DFT results

crystal, symmetry, functional, result, observed
W2MoSe2S4, P3m1, r2SCAN meta-GGA, refractive index n⊥ for polarisation normal to c 3.716; index of refraction for c-polarized light 2.259, -
Ga2AlSb3, I-4m2, r2SCAN meta-GGA, refractive index n⊥ for polarisation normal to c 3.629; index of refraction for c-polarized light 3.622, -
alpha-cristobalite silicon(IV) oxide, -, r2SCAN meta-GGA, refractive index n⊥ for polarisation normal to c 1.485; index of refraction for c-polarized light 1.481, "refractive index 1.487 (at 589 nm, in the basal plane), refractive index 1.484 (powder, at 589 nm, along c, grain immersion in white light)"
Li₂Ga₂GeS₆, "Fdd2, orthorhombic", r2SCAN meta-GGA, index of refraction for a-polarized light 2.175; n (E ∥ b) 2.182; index of refraction for c-polarized light 2.110, -